First-principles data

| Formula | Symmetry | measured | Theory | Volume [Å³ per atom] |
|---|---|---|---|---|
| NiFe | P-6m2 | NiFe (P4/mmm): volume 11.49 Å³/atom (diffraction) | MEAM (force field) | 11.5 |
| zincblende SiGe | - | - | PBEsol | 21.9 |
| L11 CoPt | R-3m, #166 | CoPt (P4/mmm): volume 13.34 Å³/atom (diffraction) | PET-OMat-S (machine-learned potential) | 13.6 |
| Ga1 Te1 | R3m, #160 | Ga1 Te1 (C2/m): volume 29.94 Å³/atom (diffraction) | LDA | 28.6 |
| CSi2 | Imma | - | PBEsol | 12.1 |
| C2 Pb1 Si2 Sn1 | Cm, #8 | - | PBE | 19.1 |
| Al3 As3 In1 P1 | Pm, #6 | - | PET-OMAD-S (machine-learned potential) | 23.4 |
| anatase HfO<sub>2</sub> | - | HfO2 (P21/c): volume 11.53 Å³/atom (diffraction) | CHGNet 0.3.0 (machine-learned potential) | 14.2 |